Y-124 (space group #65); r2SCANh, Reuss's bound, as under hydrostatic pressure; incompressibility 111 GPa; vs measured: bulk modulus = 112 GPa (124, 301 K, high-pressure x-ray diffraction)
thenardite-type cadmium orthosilicate; PBEsol, Reuss's bound, as under hydrostatic pressure; incompressibility 117 GPa; vs measured: bulk modulus = 119.5 GPa (by diffraction, on a single crystal)
B4C (space group Cm); PBEsol, Reuss's bound at 300 K, on the crystal relaxed again in that; incompressibility 235 GPa; vs measured: B4C (R-3m): bulk modulus = 253.7 GPa (298 K)
CoS2 (space group Pa-3); RPBE; incompressibility 108 GPa; vs measured: bulk modulus = 94 GPa (X-ray diffraction in a diamond anvil cell)
B2 CuZn; r2SCAN+D3; incompressibility 146 GPa; vs measured: bulk modulus = 116 GPa
brucite (magnesium hydroxide); r2SCAN+D4; incompressibility 58 GPa; vs measured: bulk modulus = 46 GPa (Brillouin scattering)
hcp yttrium (space group #194); RPBE; incompressibility 39 GPa; vs measured: bulk modulus = 41.2 GPa (CRC Handbook value)
calcite calcium carbonate (space group #167); r2SCAN0; incompressibility 86 GPa; vs measured: bulk modulus = 73.3 GPa (calcite, 298 K, adiabatic, isotropic average)
hexagonal CrH (space group P63/mmc); PBEsol; incompressibility 271 GPa; vs measured: bulk modulus = 248 GPa (298 K, DAC XRD compression)
CsCl-type CsBr (space group Pm-3m), on the r2SCAN+rVV10 structure; RPA; incompressibility 18 GPa; vs measured: bulk modulus = 16.7 GPa
2H-molybdenum diselenide; PBE0, Reuss's bound, as under hydrostatic pressure; incompressibility 3 GPa; vs measured: bulk modulus = 45.7 GPa (2H, high-pressure X-ray diffraction)
α-chromium(III) oxide; rVV10; incompressibility 211 GPa; vs measured: bulk modulus = 231 GPa (powder, X-ray diffraction under hydrostatic compression)
CaPtO3 (space group #63); r2SCAN; incompressibility 168 GPa
rock-salt lead telluride; r2SCAN+rVV10; incompressibility 45 GPa; vs measured: bulk modulus = 38.9 GPa (NaCl-type, 298 K, X-ray diffraction)
alpha-calcium fluoride; optB86b-vdW; incompressibility 85 GPa; vs measured: bulk modulus = 86 GPa (fluorite, equation of state)
α-bismuth ferrite; PBE+D3; incompressibility 109 GPa; vs measured: bulk modulus = 100 GPa (powder, synchrotron XRD in a diamond anvil cell at room temperature)